Computed values

r2SCAN predicts that the potassium zinc arsenide K4ZnAs2 (No. 166) (pressure: 1.5 GPa) has a lattice constant a of 5.579 Å, a lattice constant c of 26.32 Å, a density of 2.610 g/cm³, a mean distance to the nearest neighbour of 2.854 Å, a shortest distance from K to its first shell of neighbours of 3.223 Å and a longest distance from K to its first shell of neighbours of 3.905 Å. Experimentally, K4ZnAs2 (R-3m) at ambient pressure has a = 5.753, c = 26.866 Å (293 K, diffraction).
r2SCAN predicts that AgCuTi intermetallic (No. 156) has an elastic Debye temperature of 245.2 K.
r2SCAN predicts that hcp hafnium (under +3% shear between [0001] and [11-20]) has a density of states within about 0.2 eV of the Fermi level of 0.680 states/eV per atom, a mean Fermi velocity of 4.467 10⁵ m/s, a Drude plasma energy (mean over directions) of 4.250 eV, a resistivity times mean free path, ρλ (mean over directions) of 14.08 10⁻¹⁶ Ω m², an energy relative to the unstrained cell of 4.000 meV/atom and a shear stress of 1.862 GPa.
PBEsol gives NbMo2 (P-3m1) a density of states within about 0.2 eV of the Fermi level of 0.534 states/eV per atom, a mean Fermi velocity of 7.576 10⁵ m/s, a shear modulus (Hill average) of 103.9 GPa, a Young's modulus (Hill average) of 273.4 GPa, an elastic constant C11 of 384.3 GPa and an elastic constant C12 of 172.1 GPa.